Zn2Ge3O8 (P4332): theory against experiment

Density. Calculations give 5.68 g/cm³ with hybrid DFT (HSE06), 5.76 g/cm³ with r2SCANh, 5.71 g/cm³ with DFT (r2SCAN) and 5.83 g/cm³ with r2SCAN0. Measurements give 5.72 g/cm³ (ordered spinel, X-ray density).

Volume. Calculations give 10.57 Å³/atom with r2SCANh, 10.67 Å³/atom with DFT (r2SCAN), 10.45 Å³/atom with r2SCAN0 and 10.71 Å³/atom with hybrid DFT (HSE06). Measurements give 10.65 Å³/atom (diffraction).